Computed values

Formula; Symmetry; Case; Method; Remark; Result; experiment
In6PAs5; C222; -; SOGGA11; -; V/N 29 Å³/atom; -
Ga4Mn8TiTa3; Pm-3m; constrained to the Ta3TiMn8Al4 lattice; PBEsol; -; theoretical electronic band gap 0.0 eV; -
Al3InP2SbAs; Cm; ε_biax = -1% in the (100) plane; PET-MAD-S 1.6+D3(BJ) (machine-learned potential); -; "elastic strain energy 2.251 meV per atom; average in-plane stress (σxx + σyy)/2 (tensile > 0) -1.506 GPa"; -
TiZr3Ba4O12; P4/mmm; at 2 GPa; r²SCAN; doubtful; harmonic mean of the directional hole effective masses 1.464 m_0; -
NbW2MoSe8; P3m1; -; MS0; doubtful: it includes the strain energy of another functional's geometry; enthalpy of formation -0.6 eV atom⁻¹; -
HfZrTi2Pd4Cu4In4; I-42m; -; r²SCAN; -; "ρ_calc 9.534 g/cc; average distance from each atom to its closest neighbor 2.744 Å; length of lattice vector a 6.398 Å; unit-cell edge length c 12.80 Å; mean radius of the first coordination shell around the indium site 2.889 Å"; -
Hf2WS2Se4; P3m1; +2.4% uniaxial strain along [1-100]; LDA; -; theoretical electronic band gap 0.0 eV; -
ZrS3; P21/m; +6.75% shear strain between [001] and [010]; DD-RSH-CAM; -; theoretical smallest direct gap 2.189 eV; unstrained ZrS3 (ZrSe3 type, P21/m): smallest direct gap 2.57 eV (single crystal, E perpendicular to b, optical absorption)
SiO2; P6222; -0.8% uniaxial strain along [0001]; PET-OMat-S+D3(BJ) (machine-learned potential); -; "elastic strain energy 0.272 meV per atom; tension-positive uniaxial stress -0.793 GPa"; -
half-Heusler MgCuSb; F-43m; +3% biaxial strain in the (001) plane, other dimensions held; PBEsol; -; "DOS within ~0.2 eV of EF 0.159 states/eV per atom; ⟨vF⟩ 6.547 10⁵ m/s; elastic strain energy 16.92 meV per atom; average in-plane stress (σxx + σyy)/2 (tensile > 0) 4.343 GPa"; -
ZrNb2Si2C5; P3m1; P3m1 order with 40% unlike pairs; BEEF-vdW; -; DOS within ~0.4 eV of EF 0.309 states/eV per atom; -
InAl3As4; Pmm2; -; PBEsol; -; V/N 24 Å³/atom; -
Pb4Au4YLa3; C2/m; -; HSE06; -; V/N 27 Å³/atom; -
defect chalcopyrite Ga2MnSe4; -; 90-degree spiral spin configuration; HSE06; -; "largest local magnetic moment (spin contribution) 4.437 μ_B; E − E(FM start) -1.281 meV per Mn atom"; Ga2MnSe4 (I-4): ordered moment 4.8 μB (for Mn, neutron powder diffraction at 4.2 and 3 K)
ZrCdAg2SSe3; Amm2; -; MACE-MPA-0 (machine-learned potential); without LO-TO splitting; highest Γ-point phonon frequency 281 cm^-1; -
Pt3PdLa4Si4; Cc; -; r2SCAN-L; -; DOS within ~0.4 eV of EF 0.642 states/eV per atom; -